[PBE] Na2TaSbO6 [R-3]: average volume per atom = 12.0 A^3/atom
[GFN1-xTB (tight binding)] ordered Ga0.75Al0.25As [Amm2], -4.5% uniaxial deformation along [001]: average volume per atom = 23.1 A^3/atom
[MACE-MPA-0 (machine-learned potential)] GeTi3O8 [Cmmm]: average volume per atom = 10.4 A^3/atom
[rev-vdW-DF2] h-BN [P63/mmc]: average volume per atom = 8.9 A^3/atom; vs experiment: volume 9.04 Å³/atom (diffraction)
[PBE] ordered AgCl0.5Br0.5 [R-3m], under biaxial strain of +1.5% in the (0001) plane: average volume per atom = 23.6 A^3/atom
[PBE] CoSi [Fm-3m]: average volume per atom = 12.8 A^3/atom
[PBE] Ag3Cu3Sn2 [Pmm2]: average volume per atom = 17.2 A^3/atom
[r2SCAN+rVV10] BP [P63/mmc]: average volume per atom = 16.3 A^3/atom; vs experiment: BP (F-43m): volume 11.77 Å³/atom (diffraction)
[r2SCAN] α-Ta5Si3 [I4/mcm], under biaxial strain of +0.5% in the (110) plane: average volume per atom = 15.9 A^3/atom; vs experiment: unstrained Ta5Si3 (I4/mcm): volume 15.44 Å³/atom (diffraction)
[MACE-MPA-0 (machine-learned potential)] ordered Ta0.5Nb0.5P [Imm2], +1% uniaxial deformation along [100]: average volume per atom = 15.6 A^3/atom
[PBE] ordered Nb0.75Ta0.25C [R-3m]: average volume per atom = 11.3 A^3/atom
[PBE] TiMoN2 [P-6m2], P = 9 GPa: average volume per atom = 9.7 A^3/atom
[PET-MAD-S 1.6 (machine-learned potential)] LiPdGa2 [Fm-3m]: average volume per atom = 14.3 A^3/atom; vs experiment: volume 13.87 Å³/atom (diffraction)
[LDA] Sc2AlP3 [P-6m2], P = 2.5 GPa: average volume per atom = 17.0 A^3/atom
[PBE+D3(BJ)] ordered W0.5Mo0.5S0.75Se1.25 [P3m1], P = 6 GPa: average volume per atom = 17.3 A^3/atom
[PBE+U] LiSrMn2F8 [I422]: average volume per atom = 13.5 A^3/atom
[PBE] RbLuPI [R3m], P = 4 GPa: average volume per atom = 29.8 A^3/atom
[PBE+D3(BJ)] ordered ZrSe0.5Te1.5 [Pm]: average volume per atom = 28.3 A^3/atom
[PET-OMat-S (machine-learned potential)] LiAu2 [P-3m1]: average volume per atom = 16.5 A^3/atom
[PET-OMat-S (machine-learned potential)] rosiaite-type CaSb2O6: average volume per atom = 13.9 A^3/atom; vs experiment: volume 13.27 Å³/atom (294 K, diffraction)
[SevenNet-l3i5 (machine-learned potential)] Co3PdSi8 [Cmmm]: average volume per atom = 13.5 A^3/atom
[MACE-MPA-0 (machine-learned potential)] NbIr6Ge6 [P6/mmm]: average volume per atom = 15.8 A^3/atom
[AM05] B1 ZrN, +2.25% uniaxial deformation along [001]: average volume per atom = 12.0 A^3/atom; vs experiment: unstrained ZrN (Fm-3m): volume 11.99 Å³/atom (diffraction)
[EAM (force field)] NiFe [P4/nmm], Cmme symmetry before relaxation (remark: doubtful: it relaxed to a cell whose proportions differ from the given one's by over 8%): average volume per atom = 10.7 A^3/atom; vs experiment: NiFe (P4/mmm): volume 11.49 Å³/atom (diffraction)
[PET-OMAD-S (machine-learned potential)] ScGaGe [P63/mmc]: average volume per atom = 17.5 A^3/atom
[PBE] CsCl-type LiAu [Pm-3m]: average volume per atom = 15.3 A^3/atom
[PET-OMAD-S (machine-learned potential)] CuGaSSe [Aem2]: average volume per atom = 19.9 A^3/atom
[LDA] CdHgSSe [P3m1], +1.6% uniaxial strain along [0001]: average volume per atom = 26.1 A^3/atom
[PBEsol] TaWCo6 [P-6m2], spin-polarized, FM (remark: doubtful): average volume per atom = 11.3 A^3/atom
[PBE] W2TiVO8 [Pmmm] (remark: doubtful): average volume per atom = 10.8 A^3/atom
[PBEsol] Zr4CAs4 [I4/mmm], at 3 GPa: average volume per atom = 24.8 A^3/atom
[r2SCAN] alpha-WO3 [P4/ncc]: average volume per atom = 13.6 A^3/atom; vs experiment: volume 13.74 Å³/atom (diffraction)